When orthorhombic Na$_{4}$RbCsAs$_{2}$ (#25) is calculated with r²SCAN, the atomic volume is 32.8 Å³ per atom.
When tetragonal SnPb$_{4}$SeTe$_{4}$ (#107) is calculated with HSE, the atomic volume is 33.4 Å³ per atom.
We ran GGA-PBEsol on A15 IrMo$_{3}$ and found that its atomic volume is 15.0 Å³ per atom.
When TiCu5Au4 (C2/m) is calculated with MACE-MPA-0 (machine-learned potential), the atomic volume is 14.9 Å³ per atom.
When monoclinic AgPd$_{5}$ (#12) is calculated with MACE-MPA-0 (machine-learned potential), the atomic volume is 15.9 Å³ per atom.
As measured, FeB (Pnma) has a volume of 8.23 Å³/atom (300 K, diffraction). When hexagonal FeB (#187) is calculated with GGA-PBEsol, the atomic volume is 8.0 Å³ per atom.
As measured, AlRu (Pm-3m) has a volume of 13.39 Å³/atom (diffraction). When B2 AlRu is calculated with LAK, the atomic volume is 13.6 Å³ per atom.
Experimentally, SmSF (P4/nmm) has a volume of 17.29 Å³/atom (diffraction). We ran r²SCAN on SmSF (P4/nmm) and found that its atomic volume is 17.5 Å³ per atom.
We ran GGA-PBEsol on trigonal CuBaTeO$_{6}$ (#149) and found that its atomic volume is 14.6 Å³ per atom.
We ran r²SCAN on orthorhombic AlInPAs (#25) and found that its atomic volume is 24.2 Å³ per atom.
We ran HSE on rhombohedral HgNaF$_{3}$ (#161) and found that its atomic volume is 15.2 Å³ per atom.
When orthorhombic BiAg$_{2}$SbSe$_{4}$ (#74) is calculated with r²SCAN, the atomic volume is 24.4 Å³ per atom.
Experimentally, AgSc (Pm-3m) has a volume of 19.86 Å³/atom (diffraction). We ran r²SCAN on B2 AgSc (#221) and found that its atomic volume is 20.0 Å³ per atom.
When HoPd2Si2 (I4/mmm) is measured, the volume is 17.34 Å³/atom (diffraction). When the holmium palladium silicide HoPd2Si2 (I4/mmm) is calculated with PET-OMat-S (machine-learned potential), the atomic volume is 17.1 Å³ per atom.
We ran GGA-PBEsol on rhombohedral TlGdSe$_{2}$ (#166) and found that its atomic volume is 28.3 Å³ per atom.
We ran SevenNet-0 (machine-learned potential) on monoclinic SrTeF$_{6}$ (#12) and found that its atomic volume is 21.3 Å³ per atom.
We ran rev-vdW-DF2 on monoclinic TaHfSSe$_{3}$ (#6) and found that its atomic volume is 22.5 Å³ per atom.
When monoclinic InPdBa (#12) is calculated with GGA-PBEsol, the atomic volume is 27.8 Å³ per atom.
We ran GGA-PBEsol on tetragonal Pd$_{8}$Nb (#139) and found that its atomic volume is 14.7 Å³ per atom.
When monoclinic WTa$_{2}$S$_{5}$Se (#8) is calculated with rVV10, the atomic volume is 19.9 Å³ per atom.
We ran PET-OMAD-S+D3(BJ) (machine-learned potential) on monoclinic Ga$_{2}$TeSe (#12) and found that its atomic volume is 25.6 Å³ per atom.
When orthorhombic NiCo$_{3}$Fe$_{3}$ (#42) is calculated with SevenNet-0 (machine-learned potential), the atomic volume is 10.2 Å³ per atom.
When monoclinic PtPdLa$_{2}$Si$_{2}$ (#7) is calculated with GGA-PBEsol, the atomic volume is 21.6 Å³ per atom.
In experiments on Lu2Ge2O7 (P41212), the volume is 12.43 Å³/atom (diffraction). When Lu2Ge2O7 (C2/m) is calculated with GGA-PBEsol, the atomic volume is 13.6 Å³ per atom.
We ran r²SCAN on rhombohedral CoIr (#166) and found that its atomic volume is 12.8 Å³ per atom.
When LiCu3AgZn4 (Imm2) is calculated with SevenNet-0 (machine-learned potential), the atomic volume is 13.9 Å³ per atom.
Measurements on KO3I (P1) find a volume of 17.78 Å³/atom (diffraction). We ran MACE-MPA-0 (machine-learned potential) on monoclinic KO$_{3}$I (#11) and found that its atomic volume is 21.0 Å³ per atom.
When tetragonal InY$_{2}$La (#119) is calculated with GGA-PBEsol, the atomic volume is 28.4 Å³ per atom.
We ran r²SCAN on orthorhombic Ni$_{4}$PtCo (#65) and found that its atomic volume is 11.5 Å³ per atom.
We ran r²SCAN on rhombohedral BiCd$_{2}$SbO$_{6}$ (#146) and found that its atomic volume is 13.7 Å³ per atom.
When tetragonal PdTa (#129) is calculated with r2SCAN+SOC, the atomic volume is 16.4 Å³ per atom.
When AgCdHgBSe4 (I-4) is calculated with optB88-vdW, the atomic volume is 24.9 Å³ per atom.